crystal  symmetry  functional  result  measured
CuBe2AlO4  P-3m1, trigonal  r2SCAN  bulk modulus 206 GPa  -
EuSn22WO48  Cmm2, orthorhombic  r2SCAN  density 6.98 g/cm³; energy above competing phases 33 meV/atom; cohesive energy 4.95 eV/atom; states at Fermi level 0.08 per eV per atom  -
PbCu4Au3O12  Im-3, cubic  r2SCAN  largest atomic moment 0.74 μB; magnetisation 0.00 T; size of the spin polarisation at Fermi level 0.00 %; lead of parallel spins over the best other order -95 meV per magnetic atom  -
BaMgPF  P4/nmm, tetragonal  r2SCAN  density 3.96 g/cm³; energy above competing phases -30 meV/atom; cohesive energy 4.31 eV/atom  -
Cd(NH3)4C2O4  P-1, triclinic  r²SCAN+rVV10  hole self-trapping energy 1.01 eV; depth of the self-trapped hole's level 2.79 eV  -
ordered In0.5Al0.5F2  Cmcm, orthorhombic  r2SCAN  density 4.02 g/cm³; cohesive energy 4.73 eV/atom  -
CuSc5S8  F-43m, cubic  DD-r²SCANH with spin-orbit coupling  calculated band gap 2.15 eV  -
T-YTaO4  -  GW (G₀W₀@r²SCAN)  calculated band gap 6.73 eV  YTaO4 (P2/c): band gap 5.1 eV (powder, absorption edge and luminescence excitation)